Calculated properties

At the HSE06 hybrid DFT level, ZnSe in P-3m1 shows a theoretical band gap of 2.92 eV. In the lab, ZnSe (F-43m) shows a band gap of 2.7 eV (bulk).
According to HSE06 hybrid DFT, NaScTe2 in R-3m has a theoretical band gap of 1.42 eV. As measured, NaScTe2 (R-3m) has a band gap of 1.2 eV (powder, optical absorption).
According to r2SCAN meta-GGA, Sc3Hf6Co8 in I4/mmm has a theoretical band gap of 0.00 eV.
At the r2SCAN meta-GGA level, MgCo8CdB8 in P2_1/m shows a theoretical band gap of 0.00 eV.
According to r2SCAN meta-GGA, Sn(SeO3)2 in Pa-3 has a theoretical band gap of 3.66 eV.
At the HSE06 hybrid DFT level, NaBa3Cu2Se3F3 in Pmmn shows a theoretical band gap of 2.70 eV.
At the r2SCAN meta-GGA level, TlAlTiGeO6 in C2 shows a theoretical band gap of 4.70 eV.
According to DD-r²SCANH with spin-orbit coupling, Cu2BeSiTe4 in I-4 has a theoretical band gap of 1.15 eV.
At the HSE06 hybrid DFT level, Ac5InAs4 in Cmcm shows a theoretical band gap of 0.00 eV.
At the HSE06 hybrid DFT level, TiGe2O6 in P-31m shows a theoretical band gap of 3.80 eV.
According to HSE06 hybrid DFT, LiSc6RhBr12 in R-3 has a theoretical band gap of 0.61 eV.
At the HSE06 hybrid DFT level, Pb2Mo3O8 in R3m shows a theoretical band gap of 2.18 eV.
According to HSE06 hybrid DFT, Mg9Zn2O10(OH)F in R-3m has a theoretical band gap of 4.38 eV.
According to r²SCAN+rVV10, NaSr2Zr2Zn8 in R3m has a theoretical band gap of 0.00 eV.
According to r2SCAN meta-GGA, CdSiF6 in R-3 has a theoretical band gap of 5.93 eV.
According to HSE06 hybrid DFT, Mg3Zn16AlO(OH)20F19 in P1 has a theoretical band gap of 4.80 eV.
According to HSE06 hybrid DFT, beta-SnWO4 has a theoretical band gap of 4.72 eV. In experiments on it, the band gap is 2.6 eV (β, cubic).
At the HSE06 hybrid DFT level, Ba2CuScO3Te in P4/nmm shows a theoretical band gap of 2.13 eV.
According to r²SCAN+rVV10, Ba3Ge4 in P-4m2 has a theoretical band gap of 0.00 eV.
At the r2SCAN meta-GGA level, PdGeO3 in Pnma shows a theoretical band gap of 0.85 eV.
According to r2SCAN meta-GGA, LiInSe2 in Fd-3m has a theoretical band gap of 1.30 eV. In the lab, LiInSe2 (Pna21) shows a band gap of 2.86 eV.
At the r2SCAN meta-GGA level, Ni3Ga2GeSi3 in Pmmn shows a theoretical band gap of 0.00 eV.
According to r²SCAN+rVV10, KScTe2 in R-3m has a theoretical band gap of 1.08 eV.
At the HSE06 hybrid DFT level, Na4BaTi2Si10B2O30 in P-1 shows a theoretical band gap of 5.42 eV.